Computed values

- PbSb2Te4 (No. 166): rev-vdW-DF2 cell volume per atom 33.0 Å³ per atom
- MgBeTe2 (No. 122), temperature: 300: r2SCAN+rVV10 c-axis κ_lat at 300 K from first-principles Boltzmann transport (r²SCAN) 14.17 W/m-K
- Tm2Te3 (Fddd): r2SCAN+rVV10 cell volume per atom 33.0 Å³ per atom
- NaCaTiTaO6 (No. 4): r2SCAN meta-GGA bulk elastic modulus 150 GPa
- Hf2Al3 (Fdd2), (100) surface: r2SCAN meta-GGA surface energy σ 1.92 J/m2
- tolovkite (IrSbS) (P213): r2SCAN+rVV10 calculated direct gap E_g^dir 1.85 eV
- MnPt3O8 (No. 10): HSE06 hybrid DFT (remark: the magnetic order is undecided) site magnetic moment (max.) 2.60 μB, saturation magnetisation μ_0M_s 0.00 T, energy of the lowest non-ferromagnetic order relative to the ferromagnetic state -1 meV per magnetic atom
- Cs2LiCu5Se6 (No. 134): r2SCAN meta-GGA calculated band gap E_g 0.00 eV
- Hf4C3N (No. 166): r2SCAN meta-GGA net magnetic moment μ 0.00 μB/atom
- ZnFeO(PO4) (No. 9), (111) slab: r2SCAN+U (remark: perhaps lowered by a distortion) surface energy σ 0.88 J/m2
- Ta2N (ditantalum nitride) (No. 58), spin-orbit: if heavy: the Boltzmann equation for a metal (r2SCAN, scaled by Ziman's formula, with PBEsol's spin-orbit correction) ρ_ph(77 K) from Ziman's formula (r2SCAN, with any SOC correction) 3.60 μΩ·cm
- Ti3RuO8 (No. 10): r2SCAN+U cell volume per atom 10.5 Å³ per atom
- hollandite titanium dioxide: r2SCAN meta-GGA cell volume per atom 12.8 Å³ per atom; vs expt.: TiO2 (P42/mnm): volume = 10.39 Å³/atom (diffraction)
- YHfONTe (No. 164): r2SCAN meta-GGA calculated density 8.03 g/cm³, decomposition energy ΔE_d (compound minus competing phases) 105 meV/atom, cohesive energy 6.45 eV per atom
- BeGeN2 (No. 115), temperature: 300: HSE06 hybrid DFT κ_L along the highest-κ_L direction (BTE, HSE06, 300 K) 146.91 W/m-K, average lattice thermal conductivity without isotope scattering at 300 K from the Boltzmann transport equation using HSE06 168.84 W/m-K, 4-phonon scattering normalised by total scattering for heat-transporting modes at 300 K (phonon Boltzmann equation, HSE06 hybrid DFT) 1.0 %, Λ at κ_cum/κ_L = 0.5 (HSE06 phonon BTE, 300 K) 143.9 nm, HSE06 lattice thermal conductivity in the a direction at 300 K from the phonon BTE 146.91 W/m-K, κ_L along b at 300 K (BTE, HSE06) 146.91 W/m-K
- magnesite (magnesium carbonate), temperature: 300, grain: 20: HSE06 hybrid DFT HSE06 lattice thermal conductivity κ_lat in the c direction at 300 K from the phonon Boltzmann equation 14.94 W/m-K; vs expt.: thermal conductivity = 5.83 W/(m K) (magnesite, polycrystal, 298 K)